First-principles data

BaCu3O4 (space group Cmmm); r²SCAN; one-dimensional rms displacement of Ba atoms at 0 K: 0.038 Å; one-dimensional rms displacement of Cu atoms at 0 K: 0.042 Å; one-dimensional rms displacement of O atoms at 0 K: 0.063 Å
CdSeO3 (space group Pnma), at 300 K; r²SCAN; lattice thermal conductivity along the a axis within a single 100 nm grain: 2.3 W/(m·K); grain-interior phonon thermal conductivity parallel to b at 100 nm grain size: 3.1 W/(m·K); c-axis κ<sub>ph</sub> within one 100 nm crystallite: 3.4 W/(m·K)
spinel zinc gallate; r²SCAN (remark: without LO-TO splitting); top zone-centre optical mode: 709 cm-1; vs lab value: highest zone-centre phonon 706 cm⁻¹ (powder, Raman)
Ag3GeF7 (space group Cm); r²SCAN (remark: signs depend on the cell's orientation); r31 (electronic contribution): 2.23 pm/V; r33 (electronic contribution): -3.86 pm/V; r13 (electronic contribution): -1.71 pm/V; r51 (electronic contribution): -1.63 pm/V; r53 (electronic contribution): 2.33 pm/V; r23 (electronic contribution): 0.92 pm/V
K<sub>3</sub>NpO<sub>4</sub>(O<sub>2</sub>) (space group P2<sub>1</sub>/c, monoclinic), at 300 K; r²SCAN; median phonon MFP for thermal transport: 7.1 nm; median group speed of heat-conducting phonon modes: 2.1 km s⁻¹; median heat-carrier lifetime: 3.7 ps
BaW<sub>2</sub>TeO<sub>9</sub> (space group P2<sub>1</sub>, monoclinic), hole-type charge carriers; r²SCAN + SOC (remark: The holes are so heavy that they may hop rather than move in bands, which the calculation assumes); maximum power factor per unit relaxation time (PF/τ) at room temperature: 6.7 ×10¹⁰ W/(m K² s); maximum power factor per unit relaxation time (PF/τ) at 600 K: 7.9 ×10¹⁰ W/(m K² s); maximum power factor per unit relaxation time (PF/τ) at 900 K: 8.2 ×10¹⁰ W/(m K² s)
BaGaAlSe<sub>4</sub> (space group P4/nbm, tetragonal); r²SCAN+rVV10 and r²SCAN; mean energy of the longitudinal polar phonons: 25 meV
K<sub>4</sub>SiO<sub>4</sub> (potassium orthosilicate) (space group P2<sub>1</sub>/c, monoclinic), hole-type charge carriers; HSE06 + SOC (remark: The holes are so heavy that they may hop rather than move in bands, which the calculation assumes); absolute Seebeck coefficient S(T = 900 K) at doping level N = 1e+18 cm⁻³: 856 uV/K; absolute Seebeck coefficient S(T = 900 K) at doping level N = 1e+19 cm⁻³: 657 uV/K; absolute Seebeck coefficient S(T = 900 K) at doping level N = 1e+20 cm⁻³: 459 uV/K; absolute Seebeck coefficient S(T = 900 K) at doping level N = 1e+21 cm⁻³: 259 uV/K
RbAuF4 (space group I4/mcm); r²SCAN; Rb phonon band center: 86 cm-1; Au phonon band center: 137 cm-1; F phonon band center: 292 cm-1
ferrotapiolite (iron(II) tantalate), at 300 K; r²SCAN+U; phononic part of the thermal conductivity for heat flow along the crystallographic a axis: 6.9 W/(m·K); phonon thermal conductivity along b: 6.9 W/(m·K); c-axis lattice thermal conductivity: 5.9 W/(m·K)
CdIn2SiAs4 (space group I-42m), at 300 K; r²SCAN+rVV10; phonon thermal conductivity: 8.6 W/(m·K); phonon thermal conductivity of the isotopically pure crystal: 8.7 W/(m·K); lattice thermal conductivity at a crystallite size of 100 nm: 3.5 W/(m·K); phonon thermal diffusivity D<sub>ph</sub>: 5.8 mm²/s; volumetric specific heat at constant volume: 1.49 MJ/(m³ K); heat-capacity-weighted mean anharmonic linewidth relative to frequency (%): 0.95
Sr<sub>2</sub>CaBi<sub>2</sub> (space group P-3m1, trigonal), at 600 K; r²SCAN+rVV10; median phonon MFP for thermal transport: 8.8 nm; median group speed of heat-conducting phonon modes: 1.7 km s⁻¹; median heat-carrier lifetime: 4.8 ps
ordered YAgTe<sub>1.5</sub>Se<sub>0.5</sub> (space group Cm, monoclinic); r²SCAN and r²SCAN+rVV10; refractive index with the optical electric field at polar angle 2° from the z-axis and azimuthal angle 180° from the x-axis: 2.987; refractive index with the optical electric field at polar angle 88° from the z-axis and azimuthal angle 0° from the x-axis: 3.093; n (E ∥ b): 3.122
RbNF<sub>6</sub> (space group R-3, rhombohedral); r²SCAN; average self-force constant of Rb: 32 N/m; average self-force constant of N: 315 N/m; average self-force constant of F: 151 N/m
rhombohedral zinc chloroborate boracite; r²SCAN; maximum longitudinal piezoelectric coefficient e<sub>33</sub>*: 0.43 C m⁻²; piezoelectric coefficient d<sub>33</sub> maximized over crystal orientation: 2.2 pC/N; maximum shear piezoelectric coefficient d: 4.3 pC/N; abs(d<sub>h</sub>): 1.3 pC/N; maximum longitudinal piezoelectric voltage coefficient g<sub>33</sub>*: 31.0 mV m/N; maximum thickness-mode electromechanical coupling coefficient k_t²: 1.2 %
CoZrSbO<sub>6</sub> (space group P4<sub>2</sub>nm, tetragonal); r²SCAN+U; average self-force constant of Co: 214 N/m; average self-force constant of Zr: 315 N/m; average self-force constant of Sb: 538 N/m; average self-force constant of O: 218 N/m
Na3NbO4 (space group C2/m); r²SCAN; E<sub>hull</sub>: 0.0 meV atom⁻¹; E<sub>coh</sub> per atom: 5.07 eV atom⁻¹; density: 3.87 g/cm3; vs lab value: density 3.84 g/cm³ (form A, monoclinic, X-ray density, Z = 8, X-ray powder diffraction)
diamond-cubic germanium (space group Fd-3m, cubic), hole-type charge carriers; r²SCAN + SOC (remark: The undoped crystal's own electrons and holes change the coefficient by 10 μV/K or more up to 10¹⁹ per cm³ at 600 K and up to 10¹⁹ at 900 K, and the second set's often at heavier doping and lower temperature too. Those values, of which some even have their sign reversed, hang on the gap, and on giving electrons and holes the same relaxation time. r2SCAN usually makes a gap too narrow. HSE06 gives these bands a gap of 0.69 eV); maximum PF/τ at room temperature with a Seebeck coefficient of at least 100 μV/K in magnitude: 5.5 ×10¹⁰ W/(m K² s); maximum PF/τ at 600 K with a Seebeck coefficient of at least 100 μV/K in magnitude: 26 ×10¹⁰ W/(m K² s)
ordered Cd<sub>0.5</sub>Zn<sub>0.5</sub>SnAs<sub>2</sub> (space group I-4, tetragonal); HSE06 + SOC; S<sub>a</sub> (undoped, 300 K): -613 uV/K; S<sub>a</sub> (undoped, 600 K): -291 uV/K; S<sub>a</sub> (undoped, 900 K): -187 uV/K; intrinsic Seebeck coefficient along the c axis at room temperature: -605 uV/K; intrinsic Seebeck coefficient along the c axis at 600 K: -285 uV/K; intrinsic Seebeck coefficient along the c axis at 900 K: -181 uV/K
MgNi<sub>2</sub>O<sub>4</sub> (space group I4<sub>1</sub>/a, tetragonal); HSE; high-frequency relative permittivity: 5.42; refr. index: 2.33; linear birefringence: 0.100; normal-incidence reflectance below the band gap: 0.159; α<sub>e</sub>: 9.88 Å³ per formula unit
Cr<sub>3</sub>Pt (space group Pm-3n, cubic), at 600 K; r²SCAN; phonon frequency below which 50% of the heat is carried: 71 cm-1; phonon frequency below which 90% of the heat is carried: 226 cm-1
CuAlZrS<sub>4</sub> (space group Imma, orthorhombic), hole-type charge carriers; HSE06 + SOC; absolute Seebeck coefficient S(T = 300 K) at doping level N = 1e+18 cm⁻³: 540 uV/K; absolute Seebeck coefficient S(T = 300 K) at doping level N = 1e+19 cm⁻³: 348 uV/K; absolute Seebeck coefficient S(T = 300 K) at doping level N = 1e+20 cm⁻³: 180 uV/K; absolute Seebeck coefficient S(T = 300 K) at doping level N = 1e+21 cm⁻³: 51 uV/K
Cs<sub>3</sub>(NH<sub>3</sub>)<sub>4</sub>F<sub>3</sub> (space group I-43d, cubic); r²SCAN (remark: signs depend on the cell's orientation); lattice-mediated part of the Pockels coefficient r<sub>41</sub>: -0.27 pm/V
double perovskite La<sub>2</sub>MgGeO<sub>6</sub>, at 300 K; r²SCAN; median phonon MFP for thermal transport: 5.6 nm; median group speed of heat-conducting phonon modes: 2.6 km s⁻¹; median heat-carrier lifetime: 2.3 ps